{"compound": "orthorhombic Hf2TaAlC4", "space_group": "Pmmm", "method": "r2SCAN", "computed bandgap energy [eV]": 0.00}
{"compound": "LaCuS2", "space_group": "P3m1", "system": "at 2 GPa", "method": "WC", "computed bandgap energy [eV]": 1.51}
{"compound": "orthorhombic Na3H2F", "space_group": "Immm", "system": "at 1.5 GPa", "method": "TASK", "computed bandgap energy [eV]": 6.97}
{"compound": "2H-WS2", "system": "at 4 GPa", "experiment": "WS2 (2H, P63/mmc) at ambient pressure: band gap = 1.4 eV (bulk, indirect)", "method": "r2SCAN+rVV10", "computed bandgap energy [eV]": 0.89}
{"compound": "t-ZrO2", "experiment": "band gap = 5.8 eV (tetragonal)", "method": "HSE06", "computed bandgap energy [eV]": 5.67}
{"compound": "tetragonal GeSiC2", "space_group": "P-4m2", "method": "PBEsol", "computed bandgap energy [eV]": 1.38}
{"compound": "SnO2", "space_group": "C2/m", "experiment": "SnO2 (rutile, P42/mnm): band gap = 3.7 eV", "method": "HSE06", "computed bandgap energy [eV]": 3.54}
{"compound": "Ga2NAs", "space_group": "R3m", "method": "rSCAN", "computed bandgap energy [eV]": 0.00}
{"compound": "orthorhombic In5P4Sb", "space_group": "Imm2", "system": "-3.6% biaxial strain in the (100) plane, other dimensions held", "method": "HISS+SOC", "computed bandgap energy [eV]": 1.55}
{"compound": "monoclinic CsK2Ag2H5", "space_group": "C2/m", "system": "on the lattice of CsK2Na2H5", "method": "HSE12s+SOC", "computed bandgap energy [eV]": 2.52}
{"compound": "orthorhombic BeHgZnS3", "space_group": "Imm2", "system": "+1.5% biaxial strain in the (100) plane", "method": "r2SCAN", "computed bandgap energy [eV]": 1.54}
{"compound": "monoclinic CdZn3Se3Te", "space_group": "Cm", "method": "HSE06", "computed bandgap energy [eV]": 1.29}
{"compound": "Ga2AlPAs2", "space_group": "P3m1", "system": "+1.5% biaxial strain in the (0001) plane, other dimensions held", "method": "HSE06", "computed bandgap energy [eV]": 1.80}
{"compound": "rhombohedral Ca2AsPS6", "space_group": "R3", "system": "+1% biaxial strain in the (0001) plane", "method": "HSE06+D3", "computed bandgap energy [eV]": 3.44}
{"compound": "rhombohedral KYIn2Cl6", "space_group": "R3", "method": "r2SCAN", "computed bandgap energy [eV]": 4.09}
{"compound": "B20 PdAl", "system": "+2.25% shear strain between [110] and [001]", "method": "PBEsol", "computed bandgap energy [eV]": 0.00}
{"compound": "paramontroseite VO2", "system": "-1.2% biaxial strain in the (010) plane", "experiment": "unstrained VO2 (monoclinic M1, P21/c): band gap = 0.6 eV", "method": "HSE12s", "remark": "doubtful", "computed bandgap energy [eV]": 2.00}
{"compound": "orthorhombic Au2AgZn", "space_group": "Cmmm", "method": "HSE03+SOC", "computed bandgap energy [eV]": 0.00}
{"compound": "monoclinic PbZn3Se2Te2", "space_group": "Cm", "method": "HISS", "computed bandgap energy [eV]": 1.84}
{"compound": "rhombohedral LiYSSe", "space_group": "R3m", "method": "HISS", "computed bandgap energy [eV]": 3.06}
{"compound": "monoclinic Cd4SSe2Te", "space_group": "P2/m", "method": "r2SCAN", "computed bandgap energy [eV]": 0.00}
{"compound": "tetragonal HfZrZnAg", "space_group": "P4mm", "system": "on the lattice of HfZrAuAg", "method": "HSE06", "computed bandgap energy [eV]": 0.00}
{"compound": "monoclinic Sn2Ge2Se3Te", "space_group": "Pm", "method": "HLE17", "computed bandgap energy [eV]": 0.89}
{"compound": "LaScN2", "space_group": "P3m1", "system": "on the lattice of YScN2", "method": "HSE06", "computed bandgap energy [eV]": 0.30}